{"compound": "LiZr4N4Cl4", "space_group": "R-3m", "system": "-0.75% biaxial strain in the (0001) plane", "method": "PBE+D3(BJ)", "energy relative to the unstrained cell [meV/atom]": 1.637, "mean in-plane stress, positive in tension [GPa]": -1.999}
{"compound": "VNb2Ta2N5", "space_group": "C2/m", "method": "DFT-PBEsol", "lattice constant a [Å]": 10.16, "lattice constant b [Å]": 3.045, "lattice constant c [Å]": 7.520, "density [g/cm³]": 10.93, "mean distance to the nearest neighbour [Å]": 2.127, "β of the conventional cell [°]": 119.1}
{"compound": "Sr2H3I", "space_group": "P-3m1", "system": "-1% uniaxial strain along [1-100]", "method": "PET-OMat-S (machine-learned potential)", "energy relative to the unstrained cell [meV/atom]": 0.211, "uniaxial stress, positive in tension [GPa]": -0.438}
{"compound": "GeBi2Te4", "space_group": "R3m", "system": "-3% biaxial strain in the (0001) plane", "method": "r2SCAN+rVV10", "energy relative to the unstrained cell [meV/atom]": 14.25, "mean in-plane stress, positive in tension [GPa]": -2.410}
{"compound": "NiPtV", "space_group": "Pmmm", "method": "MACE-MPA-0 (machine-learned potential)", "energy of formation [eV/atom]": -0.39}
{"compound": "ordered Ba0.5Sr0.5RuO3", "space_group": "Amm2", "system": "uniaxial strain ∥ [100]: +1.5%", "method": "DFT-PBE", "density of states within about 0.2 eV of the Fermi level [states/eV per atom]": 0.643, "spin polarisation near the Fermi level [%]": -6.57, "largest spin moment on one atom [μB]": 0.190, "energy relative to the unstrained cell [meV/atom]": 2.277, "uniaxial stress, positive in tension [GPa]": 3.598}
{"compound": "ordered Cd0.5Zn0.5S0.5Se0.5", "space_group": "P3m1", "system": "-1.2% biaxial strain parallel to (0001)", "method": "SevenNet-0 (machine-learned potential)", "lowest optical phonon at the zone centre (negative if imaginary) [cm⁻¹]": 48.59}
{"compound": "ordered Pd2Ge0.5Si0.5", "space_group": "P-6m2", "system": "at 2.5 GPa", "method": "PET-MAD-S 1.6 (machine-learned potential)", "volume [Å³/atom]": 14.3}
{"compound": "HfZrP2ICl", "system": "sheet", "method": "DFT-PBEsol", "lattice constant a [Å]": 7.517, "lattice constant b [Å]": 7.668, "mean distance to the nearest neighbour [Å]": 2.598, "height between the outermost atoms [Å]": 3.666}
{"compound": "titanium disulphide (TiS2)", "space_group": "P-3m1", "measured": "volume = 18.96 Å³/atom (diffraction)", "method": "PBE+D3(BJ)", "volume [Å³/atom]": 17.9}
{"compound": "MgCu2SiSe4", "space_group": "Pmn21", "system": "-3% uniaxial strain along [100]", "method": "DFT (LDA)", "hole mass (harmonic mean over directions) [m_e]": 0.337}
{"compound": "ordered Ga0.5Al0.5N", "space_group": "Pmn21", "system": "+1.6% biaxial strain parallel to (001)", "method": "SevenNet-0+D3(BJ) (machine-learned potential)", "energy relative to the unstrained cell [meV/atom]": 6.992, "mean in-plane stress, positive in tension [GPa]": 6.263}